Simulation summary

formula; symmetry; measured; functional; volume [Å³ per atom]
Li9Al4; C2/m, monoclinic; volume = 17.14 Å³/atom (diffraction); DFT-PBE; 16.6
Ba2SrI5Br; Pm; -; r²SCAN+rVV10; 39.0